DFT results

At the r2SCAN meta-GGA level, MnFeP [P63mc] shows a volume of 12.0 Å³/atom. According to r2SCAN meta-GGA, tetragonal NdMnNiGe2 [I-4m2] has a volume of 17.7 Å³/atom. According to r2SCAN meta-GGA, monoclinic Nb2Mo2O11 [C2] has a volume of 15.7 Å³/atom. At the DFT (PBE) level, hexagonal Sc6NiSbTe [P-6] shows a volume of 21.9 Å³/atom. According to r2SCAN meta-GGA, orthorhombic Re2Co2BeSi [Cmcm] has a volume of 11.0 Å³/atom. At the r2SCAN meta-GGA level, hexagonal ScAuSi [P-62m] shows a volume of 17.4 Å³/atom. Experimentally, ScAuSi (P-6m2) has a volume of 17.42 Å³/atom (diffraction). At the r2SCAN meta-GGA level, Rb2AgNiF6 [Fm-3m] shows a volume of 14.9 Å³/atom. At the DFT (PBE) level, hexagonal thallium bromide (TlBr) [P6_3/mmc] shows a volume of 47.6 Å³/atom. Measurements on TlBr (Pm-3m) find a volume of 31.52 Å³/atom (diffraction). At the r²SCAN+U level, triclinic NaNiMnF6 [P1] shows a volume of 12.6 Å³/atom. At the r2SCAN meta-GGA level, monoclinic Cr4Ni3PdAs4 [Pm] shows a volume of 14.0 Å³/atom. According to r²SCAN+U, triclinic Li5Fe3Si2O10 [P1] has a volume of 8.6 Å³/atom. At the r2SCAN meta-GGA level, orthorhombic NiPdTe [Pnma] shows a volume of 16.6 Å³/atom. According to r2SCAN meta-GGA, ScOs2Ge [Fm-3m] has a volume of 14.9 Å³/atom. According to r²SCAN+rVV10, monoclinic Cu2PdCl4 [C2/m] has a volume of 20.5 Å³/atom. At the r²SCAN+U level, hexagonal vanadium monoxide (VO) [P6_3/mmc] shows a volume of 10.1 Å³/atom. In experiments on VO (Fm-3m), the volume is 8.74 Å³/atom (diffraction). At the HSE06+D3 level, monoclinic Hg4S3 [C2] shows a volume of 23.6 Å³/atom. At the r2SCAN meta-GGA level, trigonal LiCaCu2P2 [P-3m1] shows a volume of 15.3 Å³/atom. According to DFT (PBE), Ta4Cu3Al3Si2 [Amm2] has a volume of 14.3 Å³/atom. At the r²SCANh level, double perovskite LiBa2ReO6 [Fm-3m] shows a volume of 13.3 Å³/atom. At the r²SCAN+rVV10 level, KLi2BN2 [I4/mmm] shows a volume of 11.5 Å³/atom. According to HSEsol, hexagonal KCdAs [P6_3/mmc] has a volume of 29.1 Å³/atom. At the r2SCAN meta-GGA level, Li2PdF5 [P-1] shows a volume of 11.5 Å³/atom. According to r2SCAN meta-GGA, orthorhombic Cs2BiOF3 [Pmc2_1] has a volume of 23.2 Å³/atom. At the HSEsol level, CdInAlTe4 [I-4] shows a volume of 32.9 Å³/atom. According to r²SCAN+rVV10, orthorhombic Cr2UO6 [Fddd] has a volume of 11.0 Å³/atom. In experiments on Cr2UO6 (P-31m), the volume is 11.07 Å³/atom (diffraction). At the r2SCAN meta-GGA level, Nb2MnB6 [P6/mmm] shows a volume of 8.8 Å³/atom. At the r²SCAN+rVV10 level, monoclinic RbAg3Se2 [C2/m] shows a volume of 24.4 Å³/atom. When it is measured, the volume is 24.75 Å³/atom (diffraction). At the vdW-DF3-opt2 level, vacancy-ordered double perovskite Rb2SnBr6 [Fm-3m] shows a volume of 32.9 Å³/atom. According to r²SCAN+rVV10, cubic Ba2AuN [Fd-3m] has a volume of 27.8 Å³/atom. At the r2SCAN meta-GGA level, hexagonal LaIr3Zn2 [P6/mmm] shows a volume of 17.4 Å³/atom. According to r2SCAN meta-GGA, tetragonal CaMnC [P4/nmm] has a volume of 16.4 Å³/atom. At the DFT (PBE) level, tetragonal ErBi2O4I [P4/mmm] shows a volume of 18.8 Å³/atom. Experimentally, it has a volume of 18.07 Å³/atom (diffraction).